{"compound": "hexagonal HfTiN2", "space_group": "P-6m2", "system": "ε_[1-100] = +2%, uniaxial", "method": "DFT-PBEsol", "volume per atom [Å3/atom]": 10.5}
{"compound": "rhombohedral ZnSiO3 (zinc metasilicate)", "space_group": "R3m", "expt.": "ZnSiO3 (C2/c): volume 11.05 Å³/atom (diffraction)", "method": "MACE-MPA-0+D3(BJ) (machine-learned potential)", "volume per atom [Å3/atom]": 10.4}
{"compound": "monoclinic PdPTe", "space_group": "Cm", "system": "ε_[100] = +1%, uniaxial", "method": "MACE-MPA-0 (machine-learned potential)", "remark": "doubtful: it relaxed to a cell whose proportions differ from the given one's by over 8%", "volume per atom [Å3/atom]": 20.0}
{"compound": "monoclinic BaCa3O4", "space_group": "C2/m", "method": "DFT-PBEsol", "volume per atom [Å3/atom]": 15.5}